{"formula": "KCrO2", "sg": "P63/mmc", "xc": "r2SCAN+U", "cell volume per atom [Å³/atom]": 12.0, "observed": "KCrO2 (R-3m): volume = 11.97 Å³/atom (diffraction)"}
{"formula": "Rb2MgCrF6", "sg": "P4/mmm", "xc": "r2SCAN+U", "calculated bandgap [eV]": 1.74}
{"formula": "orthorhombic SiS2", "xc": "r2SCAN+rVV10", "calculated bandgap [eV]": 3.09}
{"formula": "ZrGe", "sg": "Pnma", "xc": "DFT (PBE)", "cell volume per atom [Å³/atom]": 19.0}
{"formula": "CrMnP8", "sg": "P1", "xc": "r2SCAN+rVV10", "bulk elastic modulus [GPa]": 127}
{"formula": "TaMoSe", "sg": "P4/nmm", "xc": "rev-vdW-DF2", "magnetization M [μ_B/atom]": 0.00}
{"formula": "ScNiIn2", "sg": "Cmcm", "xc": "r2SCAN meta-GGA", "bulk elastic modulus [GPa]": 98}
{"formula": "CuCoF6", "sg": "R-3", "xc": "r2SCAN meta-GGA", "formation energy per atom [eV atom⁻¹]": -1.92}
{"formula": "NaV2Cl6", "sg": "R3", "xc": "r2SCAN+U", "density [g cm⁻³]": 2.77, "energy relative to the most stable decomposition products [meV/atom]": 78}
{"formula": "Ni3HgSnS2", "sg": "R-3m", "xc": "r2SCAN meta-GGA", "formation energy per atom [eV atom⁻¹]": -0.36}
{"formula": "TiI2F2", "sg": "I4/mmm", "xc": "HSE06 hybrid DFT", "calculated Eg (direct) [eV]": 0.84}
{"formula": "Ti2Al", "sg": "P63/mmc", "xc": "DFT (PBEsol)", "formation energy per atom [eV atom⁻¹]": -0.30}
{"formula": "Sn3Ge2Br8", "sg": "P3m1", "xc": "HSE06 hybrid DFT", "calculated bandgap [eV]": 0.43}
{"formula": "hexagonal Laves phase LuRe2", "xc": "r2SCAN meta-GGA", "G [GPa]": 70.8, "modulus of elasticity [GPa]": 192}
{"formula": "NaBeAs", "sg": "P4/nmm", "case": "start: r²SCAN", "xc": "GW (G0W0 from r2SCAN)", "calculated bandgap [eV]": 2.49}
{"formula": "Mn3Cu4Be2Bi", "sg": "P4/nmm", "xc": "r2SCAN+rVV10", "formation energy per atom [eV atom⁻¹]": 0.02}
{"formula": "Eu2Ir5P2", "sg": "R-3m", "xc": "r2SCAN meta-GGA", "bulk elastic modulus [GPa]": 186}
{"formula": "RbSbO3", "sg": "R-3", "xc": "r2SCAN meta-GGA", "cell volume per atom [Å³/atom]": 16.6}
{"formula": "SbOF", "sg": "P4/nmm", "xc": "DFT (PBE)", "magnetization M [μ_B/atom]": 0.00}
{"formula": "Ta6W2Ir", "sg": "R-3", "xc": "r2SCAN meta-GGA", "bulk elastic modulus [GPa]": 246}
{"formula": "LiMnPO4", "sg": "I-4", "xc": "r2SCAN+U", "density [g cm⁻³]": 2.97, "observed": "LiMnPO4 (lithiophilite, Pnma): density = 3.34 g/cm³ (specific gravity)"}
{"formula": "Li5Ca3MnN6", "sg": "Pnma", "xc": "r2SCAN meta-GGA", "formation energy per atom [eV atom⁻¹]": -0.64}
{"formula": "CsInBr4", "sg": "Ama2", "xc": "r2SCAN+rVV10", "calculated bandgap [eV]": 3.17}
{"formula": "HPO3", "sg": "Pbcm", "xc": "HSE06 hybrid DFT", "calculated Eg (direct) [eV]": 8.16}
{"formula": "Li3MnIrO5", "sg": "C2/m", "xc": "r2SCAN meta-GGA", "density [g cm⁻³]": 6.50, "energy relative to the most stable decomposition products [meV/atom]": 84, "cohesive energy per atom [eV atom⁻¹]": 4.74}
{"formula": "Ba4Ta2O9", "sg": "P-3m1", "xc": "DFT (PBEsol)", "calculated Eg (direct) [eV]": 3.51}
{"formula": "In2Th3I12Cl2", "sg": "C2", "case": "treated as non-magnetic", "xc": "r2SCAN+rVV10", "cell volume per atom [Å³/atom]": 40.2}
{"formula": "NaTl3Mo2O8", "sg": "P-3m1", "xc": "HSE06 hybrid DFT", "calculated Eg (direct) [eV]": 4.59}
{"formula": "In2ZrF6", "sg": "P-3m1", "xc": "HSE06 hybrid DFT", "calculated bandgap [eV]": 1.67}
{"formula": "Ba4Fe3HfO12", "sg": "Im-3", "xc": "r2SCAN meta-GGA", "magnetization M [μ_B/atom]": 0.60}
{"formula": "PtZnGa", "sg": "P4/nmm", "xc": "r2SCAN meta-GGA", "magnetization M [μ_B/atom]": 0.00}
{"formula": "Cr2Th3P2O4", "sg": "I4/mmm", "xc": "HSE06 hybrid DFT", "Heyd–Scuseria–Ernzerhof (HSE06) energy gap Eg [eV]": 0.10}